MnCoPtNi (Pmmm)
functional: PBEsol
atomic volume: 11.9 A^3/atom

PbTiO3 (P4mm), +3.6% biaxial strain in the (001) plane, other dimensions held
functional: LDA
remark: doubtful
lowest optical phonon frequency at Γ (imaginary shown as negative): -75.25 cm^-1

Na3Bi2 (C2/c), [100] axis strained by +2.4%, remaining dimensions unchanged
functional: PBEsol
remark: doubtful
average DOS within approximately ±0.2 eV of the Fermi level: 0.311 states/eV per atom

PbBi2TiO6 (R3), +2% biaxial strain in the (0001) plane
functional: LDA
CBM effective mass: 0.82 m0

ScPb2NbO6 (Amm2)
functional: PBEsol
static ε_r: 48.3

EuCa9Zn5As10 (Cm)
functional: PBE+U
ΔH_f: -0.98 eV/atom

L10 CoPt (P4/mmm)
functional: PBE
atomic volume: 13.5 A^3/atom
measured: volume 13.34 Å³/atom (diffraction)

indium(I) bromide (Cmcm)
functional: rev-vdW-DF2
calculated electronic band gap: 1.11 eV
measured: band gap 2.13 eV (an indirect exciton gap, at 2 K, by wavelength-modulated absorption, on a single crystal)

TaSiC2 (P3m1)
functional: r2SCAN
average DOS within approximately ±0.2 eV of the Fermi level: 0.187 states/eV per atom

InGaO3 (R32), -2.4% biaxial strain in the (0001) plane
functional: PET-OMat-S (machine-learned potential)
atomic volume: 11.3 A^3/atom
measured: unstrained InGaO3 (P63/mmc): volume 11.42 Å³/atom (diffraction)

NaLaRu2O6 (I-42m)
functional: PBE
ΔH_f: -1.67 eV/atom

germanium selenide, isolated sheet, biaxial strain ε_∥ = +0.75%
functional: PBE
ionization potential (IP): 4.68 eV

vanadium (Im-3m)
functional: MACE-MPA-0 (machine-learned potential)
B_0: 185 GPa
measured: bulk modulus 155 GPa (bcc)

Al2InGaO6 (P-3m1), biaxially strained by -0.8% in the (0001) plane
functional: MACE-MPA-0 (machine-learned potential)
strain energy per atom: 1.515 meV atom⁻¹
average in-plane stress (tensile positive): -2.953 GPa

BO2N (Pmm2)
functional: HSE06@PBE
calculated electronic band gap: 2.51 eV

Pt4AlTlP3I3 (P3m1), under uniaxial strain of -4.5% in the [0001] direction
functional: PBE
calculated electronic band gap: 0.00 eV

wurtzite cadmium selenide
functional: Stillinger-Weber (force field)
isotropic shear modulus μ (Hill approximation): 31.29 GPa
Hill Young's modulus E_H: 78.57 GPa
energy relative to zinc blende: 0.00 meV atom⁻¹
measured: shear modulus 15.3 GPa, Young's modulus 42 GPa

MgZn2O3 (Imm2), biaxially strained by -0.8% in the (001) plane
functional: rigid-ion Morse (force field)
strain energy per atom: 0.343 meV atom⁻¹
average in-plane stress (tensile positive): -0.608 GPa

InGa3Se3S (P3m1), under 4.5 GPa pressure
functional: rev-vdW-DF2
CBM effective mass: 0.10 m0

B3V3N8 (P-6), under uniaxial strain of -3% in the [1-100] direction
functional: r2SCAN
calculated minimum direct band gap: 0.710 eV

Heusler LuAu2In
functional: PBE
atomic volume: 20.8 A^3/atom
measured: volume 19.84 Å³/atom (diffraction)

InGaAlN3 (P3m1)
functional: PBEsol
atomic volume: 12.4 A^3/atom

VW3 (Cmmm), +1% (001) biaxial strain, out-of-plane dimension fixed
functional: PBE+SOC
average DOS within approximately ±0.2 eV of the Fermi level: 0.469 states/eV per atom

LiIn (Pm-3m)
functional: r2SCAN
density ρ: 5.342 g/cm^3
average nearest-neighbour interatomic distance: 2.908 angstrom
lattice parameter a: 3.357 angstrom
minimum pair distance r_min around In sites: 2.908 angstrom
measured: LiIn (Fd-3m): density 5.158 g/cm³ (single crystal, 293 K)